| crystal | symmetry | system | functional | remark | highest phonon wavenumber at q = 0 (without LO–TO splitting) [1/cm] | measured |
|---|---|---|---|---|---|---|
| CsLiTeO4 | F-43m | - | PBEsol | without LO-TO splitting | 838 | - |
| NbSi | Pnma | - | PBEsol | without LO-TO splitting | 442 | - |
| BiNbO₄ (bismuth niobate) | C2/c | (001) in-plane biaxial strain of +2%, no out-of-plane cell relaxation | LC-ωPBE | without LO-TO splitting | 788 | unstrained BiNbO4 (Pnna): highest zone-centre phonon = 894 cm⁻¹ (powder, Raman scattering at room temperature) |
| Li2HgBr4 | I-42m | - | PBEsol | without LO-TO splitting | 320 | - |
| Hf₂V₃Pt | R3̄m | +1.5% axial strain along [0001] at fixed cross-section | r²SCAN | without LO-TO splitting | 315 | - |
| ordered Mg₀.₄Zn₀.₆S₀.₈Se₀.₂ | R3m | with the lattice vectors of Mg₂Cd₃S₄Se | PET-OMAD-S (machine-learned potential) | without LO-TO splitting | 339 | - |
| NbRh₂Zn | P4/mmm | - | vdW-DF2 | without LO-TO splitting | 198 | - |
| Cu2CdCl4 | P-42m | - | PET-OMAD-S (machine-learned potential) | without LO-TO splitting | 265 | - |
| Sb₂Se₂Te | R3̄m | at a pressure of 6 GPa | rev-vdW-DF2 | without LO-TO splitting | 205 | - |
| Sr₂CdPSb | Cmc2₁ | with the lattice vectors of Sr₂CdAsSb | PET-OMat-S (machine-learned potential) | without LO-TO splitting | 212 | - |
| PbN₃Cl | P2₁/m | +2.4% axial strain along [001] at fixed cross-section | r²SCAN | without LO-TO splitting | 2092 | - |
| Sr₂CuGa₃ | Pmm2 | - | PET-OMAD-S (machine-learned potential) | without LO-TO splitting | 216 | - |
| MnCo2Sn | Fm-3m | +1.12% shear strain between [110] and [001] | PBEsol | without LO-TO splitting | 255 | - |
| CdPbN2 | I-42d | - | PBEsol | without LO-TO splitting | 532 | - |
| MgHg₂Te₃ | P3m1 | - | GAM | without LO-TO splitting | 222 | - |
| GeSi₂ | P3̄m1 | biaxial ε∥ = +1.5%, (0001) plane | PBEsol | without LO-TO splitting | 471 | - |
| Rb₄Li₂BiSb | Amm2 | +3% axial strain along [001] at fixed cross-section | HSE06 | without LO-TO splitting | 406 | - |
| La2PdZnAs2O2 | P-4m2 | - | PBEsol | without LO-TO splitting | 419 | - |
| Cd5S4Te | P3m1 | on the lattice of Hg5S4Te | r²SCAN | without LO-TO splitting | 282 | - |
| BaLuO₆Br | P312 | at a pressure of 9 GPa | PBEsol | without LO-TO splitting | 664 | - |
| Rb₂KTeH | P4/mmm | - | r2SCAN+D3(BJ)-ATM | without LO-TO splitting | 722 | - |
| InB₂P₂Sb | P3m1 | - | r²SCAN | without LO-TO splitting | 694 | - |
| NaLiZrF₆ | P312 | - | HSE06 | without LO-TO splitting | 581 | - |
| ordered CuIn₀.₅Ga₀.₅SeTe | C2 | biaxial ε∥ = -3%, (001) plane | PBEsol | without LO-TO splitting | 231 | - |
| M'-gadolinium tantalate | - | biaxial ε∥ = -1%, (001) plane | HSE06 | without LO-TO splitting | 828 | - |
| YSc3Ag4 | P4/mmm | - | PBEsol | without LO-TO splitting | 212 | - |
| Mo₃N | P6̄m2 | - | PBEsol | without LO-TO splitting | 544 | - |
| BiAlPAs | P-4m2 | - | PBEsol | without LO-TO splitting | 376 | - |
| Si₆GeC₅ | P31m | applied [11̄00]–[0001] shear of +3% | HSE06 | without LO-TO splitting | 833 | - |
| LaGaF₆ | R3̄ | - | PBEsol | without LO-TO splitting | 604 | - |
| MgCd₃OTe₃ | Pm | - | r²SCAN | without LO-TO splitting | 496 | - |
| Cd₄SnTe₅ | R3̄m | with the lattice vectors of Pb₄SnTe₅ | MACE-MPA-0 (machine-learned potential) | without LO-TO splitting | 81 | - |